DFT results

SmScO3 [Pnma] by rVV10 => average volume per atom 13.1 Å^3/atom; vs lab value: volume 12.70 Å³/atom (diffraction)
orthorhombic silicon(IV) selenide by r2SCAN => average volume per atom 30.5 Å^3/atom; vs lab value: volume 28.25 Å³/atom (diffraction)